ordered K$_2$CuP$_{0.5}$Sb$_{0.5}$ (space group Amm2) by PBEsol → electron band mass 0.41 mₑ
LiNbIrAl (space group F-43m) by PBEsol → bulk modulus 181 GPa
ordered Ba$_{0.25}$Sr$_{0.75}$O (space group Pm-3m) by AM05+U → directional harmonic mean hole mass ⟨1/m$_h$*⟩⁻¹ 0.857 mₑ
ordered Zn$_{0.5}$Hg$_{0.5}$S$_{0.75}$Te$_{0.25}$ (space group R3m) by r2SCAN-L → calculated band gap E$_g$ 0.00 eV
Nb4C5 (space group I4/m) by MACE-MPA-0 (machine-learned potential) → elastic modulus C$_{44}$ 99.09 GPa, Voigt-Reuss-Hill Poisson ratio ν$_{VRH}$ 0.267, polycrystalline longitudinal sound velocity 7.423 km/s, polycrystalline transverse sound velocity 4.188 km/s, Debye temperature from elastic constants 598.4 K
In$_2$ZrCl$_6$ (space group P-31m), under 3 GPa by SCAN0 → calculated minimum direct band gap 3.196 eV
LiCaH$_3$ (space group Pm-3m) by SCAN → bulk modulus 51 GPa
Mn$_3$Fe$_2$Ni$_2$ (space group Imm2), under 20 GPa by HSE06 (remark: doubtful: the run may have ended in a false, metastable or unconverged electronic or spin state) → DOS within ~0.2 eV of E$_F$ 0.330 states/eV per atom, spin polarization near the Fermi level -2.10 %, maximum spin magnetic moment on a single atom 3.446 μ_B
dinickel boride (space group I4/mcm) by r2SCAN → volume 8.5 Å^3/atom [expt.: volume 8.82 Å³/atom (diffraction)]
MgGa$_2$Se$_3$Te (space group C2) by r2SCAN → formation enthalpy -0.83 eV per atom
Cd$_7$Se$_6$Te (space group C2/m) by mTASK → DOS within ~0.4 eV of E$_F$ 0.069 states/eV per atom
Sr$_3$CoPtO$_6$ (space group R-3c) by EV93 → net magnetization 0.27 μ_B/atom
Cu2TiO4 (space group Fd-3m) by PBEsol → DOS within ~0.4 eV of E$_F$ 0.672 states/eV per atom, spin polarization near the Fermi level -70.83 %, maximum spin magnetic moment on a single atom 0.609 μ_B
Ti$_3$GaN$_2$ (space group P6$_3$/mmc) by r2SCAN+SOC (remark: doubtful: it includes the strain energy of another functional's geometry) → formation enthalpy -1.53 eV per atom
sodium titanium disulfide (space group P-3m1) by HSE06 → G$_{VRH}$ 43.24 GPa, Hill Young's modulus E$_H$ 107.2 GPa, elastic modulus C$_{11}$ 136.6 GPa, elastic modulus C$_{12}$ 40.78 GPa, elastic modulus C$_{13}$ 33.12 GPa, elastic modulus C$_{33}$ 131.5 GPa
C$_6$Al$_2$Cl$_{10}$N$_2$S$_4$ (space group P-1), under 3 GPa by HSE06+D3 → volume 19.2 Å^3/atom [expt.: C6Al2Cl10N2S4 (P-1) at ambient pressure: volume 22.63 Å³/atom (293 K, diffraction)]
CaYSe2 (space group R-3m) by HSE06 (remark: doubtful: it includes the strain energy of another functional's geometry) → formation enthalpy -2.07 eV per atom
LaSc$_3$As$_4$Se$_4$ (space group Pm), +2.25% equibiaxial strain in (010) by N12 → volume 20.8 Å^3/atom
ZrTl6 (space group Fm-3m) by PET-MAD-S 1.6 (machine-learned potential) → formation enthalpy 0.03 eV per atom
TlGaF6 (space group R-3), +1.5% biaxial strain in the (0001) plane by HSE06 (remark: doubtful) → directional harmonic mean hole mass ⟨1/m$_h$*⟩⁻¹ 1.936 mₑ
Nb$_3$Mo$_{13}$ (space group Amm2), -2.4% biaxial strain parallel to (001), zero out-of-plane strain by HSE06 → DOS within ~0.4 eV of E$_F$ 0.415 states/eV per atom, energy relative to the unstrained structure 37.27 meV/atom, mean biaxial stress (tension positive) -16.77 GPa
TaTi$_3$Si$_4$C$_8$ (space group R3m), under 2 GPa by r2SCAN → DOS within ~0.4 eV of E$_F$ 0.163 states/eV per atom
TaW$_3$SSe$_7$ (space group P3m1) by SCAN+rVV10 → DOS within ~0.4 eV of E$_F$ 0.202 states/eV per atom
WTi$_2$Si$_2$C$_5$ (space group R3m), under 2.5 GPa by r2SCAN → lattice constant a 3.167 angstrom, c-axis lattice parameter 40.85 angstrom, ρ 5.558 g/cm³, avg. NN distance r$_{NN}$ 1.936 angstrom, d$_{min}$(Si–first shell) 1.872 angstrom, longest Si bond length in the first coordination shell 1.923 angstrom
ordered WS$_{1.5}$Se$_{0.5}$ (space group P3m1) by MN15 → calculated band gap E$_g$ 2.67 eV
Ti$_3$VCr$_2$N$_2$ (space group P-3m1) by PET-OMat-S (machine-learned potential) → formation enthalpy -0.70 eV per atom
Hg2Zn3S2Te3 (space group R3m), +3% uniaxial strain along [1-100], other dimensions held by PBEsol → energy relative to the unstrained structure 5.117 meV/atom, uniaxial stress (tension positive) 2.149 GPa
Ti$_5$Co$_2$ (space group C2/c), uniaxial [010] strain of +1% by HSE06 (remark: doubtful: the average over energy may be far from the value at the Fermi level itself, and can even change the other way) → DOS within ~0.4 eV of E$_F$ 0.419 states/eV per atom
niobium(II) oxide (space group P4/nmm) by r2SCAN → lattice constant a 2.860 angstrom, c-axis lattice parameter 5.688 angstrom, ρ 7.773 g/cm³, avg. NN distance r$_{NN}$ 2.171 angstrom [expt.: NbO (Pm-3m): density 7.3 g/cm³ (X-ray)]
Co$_4$PdPt (space group Cm) by BEEF-vdW → net magnetization 1.26 μ_B/atom
Mg4PdAg2 (space group R-3m) by r2SCAN → DOS within ~0.2 eV of E$_F$ 0.337 states/eV per atom, G$_{VRH}$ 29.02 GPa, Hill Young's modulus E$_H$ 75.57 GPa, elastic modulus C$_{11}$ 105.8 GPa, elastic modulus C$_{12}$ 49.23 GPa, elastic modulus C$_{13}$ 41.26 GPa
Co2BO3F (space group R-3c) by B3LYP (remark: not the ground state) → G$_{VRH}$ 17.45 GPa, Hill Young's modulus E$_H$ 48.95 GPa, elastic modulus C$_{11}$ 164.4 GPa, elastic modulus C$_{12}$ 82.50 GPa, elastic modulus C$_{13}$ 61.15 GPa, elastic modulus C$_{33}$ 81.77 GPa